When N$_{2}$S$_{3}$O (Cc) is calculated with r2SCAN+D3(BJ) (remark: without LO-TO splitting), the maximum zone-center phonon frequency (no LO-TO splitting) is 1105 cm-1.
When InAl$_{3}$Si$_{2}$S$_{2}$ (C2) is calculated with mBEEF, the E$_{f}$ is -0.4 eV/atom.
When HfSn3SSe7 (P3m1) (+2.4% biaxial strain in the (0001) plane) is calculated with HSE06+D3(BJ), the theoretical direct gap E$_{g}$,dir is 1.493 eV, the strain energy is 11.96 meV/atom and the mean in-plane normal stress in the tension-positive convention is 3.193 GPa.
When GaTaO4 (Cmmm) (+3% uniaxial strain along [100], other dimensions held) is calculated with GW (G₀W₀@PBE), the theoretical VBM–CBM gap is 3.3 eV. In the lab, unstrained GaTaO4 (P2/c) shows a band gap of 4.61 eV (powder, diffuse reflectance).
When KBrCl$_{2}$ (P6$_{3}$/mmc) is calculated with r2SCAN, the E$_{f}$ is -1.2 eV/atom.
We ran LDA (VWN) on In$_{2}$Au$_{2}$La (I4/mmm) and found that its density of states N(E) averaged over approximately E$_{F}$ ± 0.2 eV is 0.545 states/eV per atom.
We ran DD-r2SCANH on Ga$_{2}$GeSe (I-42d) (at a pressure of 4 GPa) and found that its theoretical VBM–CBM gap is 1.5 eV.
When MnMoV$_{2}$ (P4/mmm) is calculated with r2SCAN, the volume is 13 Å³/atom.
When RbAlS2 (Ama2) is calculated with WC, the volume is 31 Å³/atom.
We ran PET-OMAD-S (machine-learned potential) on BeSiP2 (I-42d) (remark: without LO-TO splitting) and found that its maximum zone-center phonon frequency (no LO-TO splitting) is 601 cm-1.
When Hg2BeSeTe2 (Imm2) (at 3 GPa) is calculated with PBEsol+D3(BJ), the volume is 26 Å³/atom.
When Hf2TiSiC4 (P3m1) is calculated with PBEsol (remark: doubtful), the static relative permittivity is 21.
We ran PBEsol on Sn$_{2}$AuSb (R-3m) (+2% biaxial strain parallel to (0001)) and found that its density of states N(E) averaged over approximately E$_{F}$ ± 0.2 eV is 0.463 states/eV per atom, its mean magnitude of the group velocity on the Fermi surface is 9.287 10⁵ m/s, its strain energy is 1.468 meV/atom and its mean in-plane normal stress in the tension-positive convention is 0.679 GPa.
When half-Heusler PdScSb (F-43m) (+1% biaxial strain parallel to (001)) is calculated with vdW-DF-C09, the strain energy is 1.974 meV/atom and the mean in-plane normal stress in the tension-positive convention is 1.488 GPa.
When Cu$_{2}$IrMg (P4/mmm) is calculated with r2SCAN, the (ρλ)_ab is 8.883 10⁻¹⁶ Ω m² and the ρ$_{0λ}$ along c is 7.957 10⁻¹⁶ Ω m².
We ran rVV10 on TiSHBr (R3m) and found that its highest Gamma-point phonon wavenumber of the calculated cell is 1163 cm-1.
We ran LDA on AgCsTe (P-6m2) and found that its theoretical VBM–CBM gap is 0.4 eV.
We ran PET-OMAD-S (machine-learned potential) on SrPdCuGe2 (I-4m2) and found that its lowest optical phonon frequency at Γ (imaginary shown as negative) is 53.25 cm-1.
When MgY2GeN4 (I-42m) is calculated with r2SCAN, the theoretical density is 4.574 g cm⁻³, the average nearest-neighbour interatomic distance is 2.025 Å, the lattice parameter along the a axis is 5.057 Å, the lattice constant c is 9.389 Å and the Y-site bond length averaged over the 4 nearest neighbours is 2.236 Å.
When Cd$_{2}$Pt$_{3}$ (P-3m1) is calculated with PBEsol, the bulk modulus K is 190 GPa.
We ran r2SCAN on HfBaN$_{2}$ (P4/nmm) and found that its lattice parameter along the a axis is 4.133 Å, its lattice constant c is 8.391 Å, its theoretical density is 7.968 g cm⁻³ and its average nearest-neighbour interatomic distance is 2.228 Å. When it is measured, a = 4.128, c = 8.382 Å (powder, diffraction).
When KLiMgTe2 (I-4m2) is calculated with PET-MAD-S 1.6+D3(BJ) (machine-learned potential), the elastic stiffness constant C$_{44}$ is 3.95 GPa and the Poisson's ratio from the Hill-averaged bulk and shear moduli is 0.306.
We ran PBEsol on Au$_{2}$Ni$_{4}$MnMgN$_{2}$ (I4/mmm) (-3% biaxial strain parallel to (100)) (remark: not the ground state) and found that its theoretical VBM–CBM gap is 0.0 eV.
When Ru2Si (I4/mmm) (on the lattice of Pt2Si) is calculated with PBEsol, the density of states N(E) averaged over approximately E$_{F}$ ± 0.2 eV is 1.247 states/eV per atom, the mean magnitude of the group velocity on the Fermi surface is 4.580 10⁵ m/s, the free-carrier plasma energy averaged over all directions is 7.284 eV, the intraband plasma frequency ω$_{p}$ (E ∥ ab) is 7.518 eV, the free-carrier plasma energy in the c direction is 6.794 eV and the direction-averaged resistivity scaling figure of merit (ρ$_{0λ}$) is 5.111 10⁻¹⁶ Ω m².